Simulation summary

According to PET-MAD-S 1.6 (machine-learned potential), bismuth fluoride (Pnma) (remark: doubtful: it relaxed to a cell whose proportions differ from the given one's by over 8%) has a volume per atom of 13.8 Å3/atom. Experimentally, BiF3 (Fm-3m) has a volume of 12.09 Å³/atom (295 K, diffraction). According to HSEsol, a neutral Bi-on-Se antisite in a sheet of Bi2Te2Se (35-atom cell) has an ionisation energy of 5.51 eV. At the DFT-r2SCAN level, neutral Bi(Co) in ZrCoBi (F-43m) (periodic cell with 24 atoms) (remark: doubtful: the moment doesn't fit the electron count, so bands are partly filled on this k-mesh) shows a M_tot per cell of 1.378 Bohr magnetons and a largest local magnetic moment (spin contribution) of 0.172 Bohr magnetons. According to PBE+D3(BJ), VSnS₄ (C2/m) has a density of states within about 0.2 eV of the Fermi energy of 0.436 states/eV per atom, a spin polarization ratio near the Fermi energy of 57.84 % and a largest local magnetic moment (spin contribution) of 0.775 Bohr magnetons. According to DFT (LDA), P(Sn) (next to 1 Ge and 3 Sn) in SnGe₃ (P3m1) (P doping level: 16.7%) has a density of states within about 0.4 eV of the Fermi energy of 0.172 states/eV per atom. At the DFT-PBEsol level, Pb(Al) in aluminium nitride (R3m) (+2.25% biaxial strain in the (111) plane, 1/16 doping) shows a length of lattice vector a of 3.165 angstrom, a length of lattice vector c of 7.654 angstrom, a ⟨d_NN⟩ (dopant site, 4-fold coordination) of 2.252 angstrom and a relative variation of the volume per atom of 1.768 %. At the DFT-r2SCAN level, WMo₅ (P2/m) shows a density of states within about 0.4 eV of the Fermi energy of 0.558 states/eV per atom. At the DFT-PBE level, a (11-20)-oriented MgZrN₂ surface (R-3m) (9.7 Å thick film) shows an electron affinity of 2.54 eV.